According to HSE, rhombohedral AcWN3 (actinium tungsten nitride) (R3c) has a theoretical bandgap of 1.84 eV.

At the r2SCAN+rVV10 level, orthorhombic Cs2GeI4 (Fmm2) shows a theoretical bandgap of 1.10 eV.

At the r²SCAN level, Y2Re3Ir (P63/mmc) shows a theoretical bandgap of 0.00 eV.

According to HSE, cubic FeSeS (P2_13) has a theoretical bandgap of 1.84 eV.

According to DD-r2SCANH with spin-orbit coupling, trigonal bismuth phosphate (BiPO4) (P3_221) has a theoretical bandgap of 6.34 eV. In the lab, BiPO4 (phase not stated) shows a band gap of 3.7 eV.

According to GW (G₀W₀@r2SCAN), monoclinic mercurous tungstate (Hg2WO4) (C2/c) (start: r²SCAN) has a theoretical bandgap of 3.29 eV.

At the an optimally tuned hybrid with spin-orbit coupling level, monoclinic gallium antimonate (GaSbO4) (P2/c) shows a theoretical bandgap of 4.17 eV.

At the r2SCAN+rVV10 level, VO2F (Cc) shows a theoretical bandgap of 2.23 eV.

At the r²SCAN level, Na3Tl5Sb (P63/mcm) shows a theoretical bandgap of 0.00 eV.

At the r2SCAN+rVV10 level, rhombohedral BiSnTe2 (bismuth tin telluride) (R-3m) shows a theoretical bandgap of 0.00 eV.

According to HSE, orthorhombic rubidium hydride (RbH) (Cmcm) has a theoretical bandgap of 3.66 eV. As measured, RbH (Fm-3m) has an optical gap of 4.91 eV (at an unstated temperature, by optical transmission).

At the rev-vdW-DF2 level, trigonal germanium dibromide (GeBr2) (P-3m1) shows a theoretical bandgap of 2.08 eV.

At the r2SCAN+D3 level, skippenite (Bi2TeSe2) shows a theoretical bandgap of 1.02 eV. When Bi2TeSe2 (alloy, R-3m) is measured, the band gap is 0.25 eV (ARPES at 10-80 K).

At the r2SCAN+rVV10 level, orthorhombic zinc antimonite (ZnSb2O4) (I222) shows a theoretical bandgap of 2.77 eV.

According to rev-vdW-DF2, tetragonal germanium dichloride (GeCl2) (P4_12_12) has a theoretical bandgap of 2.42 eV.

According to HSE, tetragonal Cs2(ClO4)Br (I-42m) has a theoretical bandgap of 5.26 eV.

At the r2SCAN+rVV10 level, triclinic NbSe2Br2 (P-1) shows a theoretical bandgap of 1.18 eV.

According to GGA-PBE, trigonal Au3Tl2Bi intermetallic (P3m1) has a theoretical bandgap of 0.00 eV.

At the r²SCAN level, Y2ScIrC4 (Immm) shows a theoretical bandgap of 0.00 eV.

At the HSE level, orthorhombic aluminum iodide (AlI3) (Pnma) shows a theoretical bandgap of 3.90 eV.

According to optB86b-vdW, orthorhombic TlScO2 (thallium scandium oxide) (Pmmn) has a theoretical bandgap of 0.62 eV.

At the HSE level, monoclinic mercurous molybdate (Hg2MoO4) (P2/c) shows a theoretical bandgap of 2.91 eV.

At the HSE level, orthorhombic titanyl sulfate (TiO(SO4)) (P2_12_12_1) shows a theoretical bandgap of 4.32 eV.

According to G0W0 with spin-orbit coupling, tetragonal Li4LaAsI4 (I4/mmm) has a theoretical bandgap of 0.50 eV.

According to HSE, PbHfO3 (Ima2) has a theoretical bandgap of 3.91 eV. In experiments on PbHfO3 (perovskite, Pbam), the band gap is 3.4 eV (optical measurement).

According to HSE, WMoTe4 (P-6m2) has a theoretical bandgap of 1.15 eV.

According to DD-r2SCANH with spin-orbit coupling, rhombohedral barium nitride hydride (Ba2NH) (R-3m) has a theoretical bandgap of 2.55 eV.

According to HSE, rhombohedral Na3PO3S (R3c) has a theoretical bandgap of 5.25 eV.

According to r2SCAN+rVV10, KLuF4 (Cmcm) has a theoretical bandgap of 6.04 eV.

According to DD-r2SCANH with spin-orbit coupling, BaZnF4 (Cmc21) has a theoretical bandgap of 10.30 eV.

According to HSE, monoclinic KPO2Br2 (C2/c) has a theoretical bandgap of 4.92 eV.

According to HSE, monoclinic Ge4Te2SeS (Cm) has a theoretical bandgap of 0.94 eV.